Simulation summary

1. WMoN2 (P63/mmc), neutral N vacancy, 32-atom cell: DFT (PBEsol) electronic density of states near the Fermi level (within about 0.4 eV) 0.387 states/eV per atom
2. MgSiO3 (C2/m): MACE-MPA-0+D3(BJ) (machine-learned potential) K_0 182 GPa; vs observed: MgSiO3 (perovskite, Pnma): bulk modulus = 254 GPa (K' fixed at 4, high-pressure X-ray diffraction)
3. Al9NbTaTi (Fmm2, orthorhombic), gallium at the aluminum position (Ga_Al) (next to 8 Al, 1 Nb, 1 Ta and 2 Ti), 1-in-27 replacement: DFT (PBE) electronic density of states near the Fermi level (within about 0.4 eV) 0.274 states/eV per atom
4. Fe3NiP2 (Pmn21), (100) surface, 3.5 Å film: WC magnetic moment per atom 1.08 Bohr magnetons per atom
5. HfSnS2Se2 (P2/m), sheet, 1 layer: DFT-LDA (remark: doubtful: it includes the strain energy of another functional's geometry) E_form -0.87 eV atom⁻¹
6. alpha-GeSe: PBE0@PBE calculated min. direct gap 2.075 eV; vs observed: smallest direct gap = 1.15 eV (single crystal, room-temperature absorption)
7. NiAg (Pm-3m), (110) surface, 4.2 Å film: DFT (PBEsol) electronic density of states near the Fermi level (within about 0.2 eV) 1.665 states/eV per atom, maximum spin magnetic moment on a single atom 0.504 Bohr magnetons
8. C2Co2La (I4/mmm, tetragonal), neutral missing carbon atom (v_C), 25-atom supercell, elemental reference states: SevenNet-l3i5 (machine-learned potential) ΔE_f 0.35 eV
9. ordered GaTe0.25Se0.75 (P2/m, monoclinic), two-dimensional structure, 1-layer: HSEsol calculated min. direct gap 2.389 eV
10. CdZnCl4 (C2/m), sheet, 1 layer: PBE+D3(BJ) average nearest-neighbor distance 2.515 Å, distance between the outermost atomic planes 2.885 Å, unit-cell parameter a 3.691 Å, b-axis length 6.450 Å
11. SnSi5 (P21/m): PET-MAD-S 1.6 (machine-learned potential) E_form 0.08 eV atom⁻¹
12. SiO2 (Pna21), (010) surface, 10.7 Å film: HSE06@PBE calculated min. direct gap 5.595 eV; vs observed: bulk SiO2 (P42/mnm): optical gap = 8.75 eV (single crystal, 290 K, optical absorption threshold)